With hybrid DFT (HSE06), we obtain for Be1 Mg3 S3 Te1 (space group R3m) a calculated smallest direct gap of 2.820 eV.
Calculations on K2ScInO4 (space group P2/m) (on the lattice of K2TlInO4) with evGW0@r2SCAN yield a calculated smallest direct gap of 4.662 eV.
With hybrid DFT (HSE06), we obtain for Hf1 O4 Sn1 (space group I-4m2) a calculated smallest direct gap of 5.244 eV.
Calculations on RuSe2 (ruthenium diselenide) (space group Pnnm) with WC yield a calculated smallest direct gap of 1.046 eV.
With HSE12, we obtain for Ga3 P2 Sb1 (space group Cm) (constrained to the Ga3As2Sb lattice) a calculated smallest direct gap of 0.566 eV. As measured, Ga3 P2 Sb1 (alloy, F-43m) has a band gap of 1.7 eV (film, spectroscopic ellipsometry).
With TM, we obtain for MgCd4S2Se3 (space group Imm2) (+3% biaxial strain in the (001) plane) a calculated smallest direct gap of 1.144 eV.
With PBEsol+D3(BJ)+U, we obtain for O6 Sn1 Te1 Zn1 (space group P312) a calculated smallest direct gap of 1.631 eV.
With hybrid DFT (HSE06), we obtain for Rb2SiP2 (space group Ibam) (on the lattice of K2SiP2) a calculated smallest direct gap of 2.658 eV.
With OFR2, we obtain for Cs5 F2 H3 (space group C2/m) (+1.2% biaxial strain parallel to (001)) a calculated smallest direct gap of 2.985 eV.
With DFT (r2SCAN), we obtain for ScGaAl2N4 (space group Cmmm) a calculated smallest direct gap of 2.747 eV.
Calculations on Ca2HgF6 (space group Immm) (-1.2% biaxial strain in the (001) plane) with hybrid DFT (HSE06) yield a calculated smallest direct gap of 5.042 eV.
Calculations on Br3 Cl1 Na1 O1 V1 (space group P1) with DFT-PBEsol yield a calculated smallest direct gap of 0.600 eV.
Calculations on Mg3 S4 Te2 Zn3 (space group P3m1) with DFT-PBEsol (remark: doubtful: the gap is so narrow that the bands may be crossed or inverted) yield a calculated smallest direct gap of 0.095 eV.
With SG4, we obtain for I2 K1 Tl1 (space group R3m) (uniaxially strained by +3% along [11-20]) a calculated smallest direct gap of 2.740 eV.
Calculations on wolframite-type magnesium molybdate (-3.6% equibiaxial strain in (001), other strain components zero) with HISS yield a calculated smallest direct gap of 4.745 eV. Experiment gives MgMoO4 (C2/m) an optical gap of 4.97 eV (the energy at which the edge's Urbach tails converge, from 100 to 500 K, by optical absorption, on a single crystal).
With HISS+SOC, we obtain for ordered MgS0.5Te0.5 (space group R3m) (sheared by +1.5% between the [1-100] and [0001] axes) a calculated smallest direct gap of 2.372 eV.
Calculations on Cs2 Se4 Tl1 V1 (space group I-42m) (uniaxially strained by -0.75% along [110]) with AK13 yield a calculated smallest direct gap of 2.085 eV.
Calculations on 2H-silicon carbide (uniaxially strained by -0.5% along [11-20]) with SOGGA11-X yield a calculated smallest direct gap of 7.066 eV. As measured, unstrained SiC (3C, F-43m) has a smallest direct gap of 5.8 eV (X5v-X1c critical point transition, assigned with band calculation, reflectivity).
Calculations on GaCl (gallium monochloride) (space group Cmcm) (+1.6% [001] uniaxial strain, lateral dimensions fixed) with HSE06+D3(BJ) (remark: doubtful: it relaxed to a cell whose proportions differ from the given one's by over 8%) yield a calculated smallest direct gap of 1.462 eV, an energy relative to the unstrained cell of 1.748 meV/atom and a uniaxial stress, positive in tension of 1.366 GPa.
Calculations on ordered In0.75Al0.25P0.75Sb0.25 (space group R3m) (sheared by +2.25% between the [0001] and [11-20] axes) with hybrid DFT (HSE06) yield a calculated smallest direct gap of 0.159 eV.
With GW (G₀W₀@HSE06), we obtain for Al1 Ga2 P2 Sb1 (space group Cm) (+2% equibiaxial strain in (100), other strain components zero) a calculated smallest direct gap of 1.806 eV.
Calculations on Al1 As3 B1 Ga1 (space group P3m1) with LC-ωPBE yield a calculated smallest direct gap of 5.837 eV.
With DFT (r2SCAN), we obtain for MgP2O6 (magnesium metaphosphate) (space group C2/m) a calculated smallest direct gap of 6.128 eV.
With r2SCAN+rVV10, we obtain for Ga3 Ge3 S2 Sb3 Se1 (space group P31m) (uniaxially strained by +1% along [11-20]) a calculated smallest direct gap of 0.664 eV.